First-principles data

DFT (r2SCAN) predicts that the (01-15) Pt3Er4 surface (R-3m, no. 166) has a γ_surf of 1.12 J/m^2.

HSE06 configuration-coordinate curves, with band edges from PBE+U shifted to HSE06 predicts that Al7Ga14In15N36:Ba (10 nm thick) has an e⁻ capture barrier of 0.108 eV.

Our DFT code (r2SCAN) predicts that GaAs with 50% GaP, doped with 10^18.75 cm⁻³ Be, grown at 850 °C with anion share 0.5 has a log₁₀ of the free-hole density nh in cm⁻³ of 18.75 and a supersaturation of the dopant of -0.773 eV.

PBEsol+U+V (U and V by linear response) predicts that TiO2-II (element: Ti) has a maximum local magnetic moment (PBEsol+U+V) of 0.00 μ_B.

DFT (PBEsol) gives GaInAs2 on Ga3InAs4 at −1% strain, anion first, with Zn–S pairs an abs(ε_barrier) of 2.80 %.

DFT (r2SCAN) predicts that SnNb2Sb3 (Cm, no. 8) has a calculated VBM–CBM gap of 0.00 eV.

r2SCAN+rVV10 predicts that NbScCa2Sb2 (P-4m2, no. 115) has a magnetization M of 0.00 μB per atom.

r2SCAN+D4 gives YCBr (C2/m) a ρ_calc of 4.60 g cm⁻³ and a D(EF) of 0.24 per eV per atom.

r2SCAN-D4 predicts that SiGeO4 in the Theta-1 (TON) structure with 12 CF2 groups at bridging sites has a H2O binding energy of 22.5 kJ/mol and a mass density (ρ) of 2.84 g cm⁻³.

VASP (PBE-D3) gives SiO2 in the SSZ-35 (STF) framework at 6 bar and 345 K (undiluted Cl2 feed) a negative of the adsorption enthalpy of 34.6 kJ/mol, an intracrystalline transport barrier of 2.36 RT and a log10 of the Henry coefficient in mmol g⁻¹ bar⁻¹ of 1.62.

r2SCAN+rVV10 gives Hf2N2Te (I4/mmm, no. 139) a ρ_calc of 10.04 g cm⁻³, an energy relative to competing phases of 92 meV atom⁻¹ and an energy of cohesion of 6.69 eV per atom.

r2SCAN+rVV10 gives Pt2CsAs2 (I4/mmm, no. 139) a formation energy of -0.48 eV per atom.

DFT (r2SCAN) gives Zr4Al3C6 (R3m) a ρ_calc of 5.22 g cm⁻³, an energy relative to competing phases of 205 meV atom⁻¹, an energy of cohesion of 6.63 eV per atom and a D(EF) of 0.11 per eV per atom.

hybrid DFT (HSE06) predicts that PtK2As2 (Cmcm, no. 63) has a calculated Eg^dir of 0.86 eV.

r2SCAN, against HSE06's band edges gives interstitial H in Li3AgTe2 (Ibam) a donor energy level below the bottom of the conduction band of 1.53 eV, an acceptor transition level relative to the valence band maximum of 1.20 eV and a depth of the defect's deepest level from the nearer band edge of 1.20 eV.

hybrid DFT (HSE06) gives CdGeO3 ilmenite (R-3) an average volume per atom of 11.3 Å³ per atom. In the lab, CdGeO3 (C2/c) shows a volume of 13.41 Å³/atom (diffraction).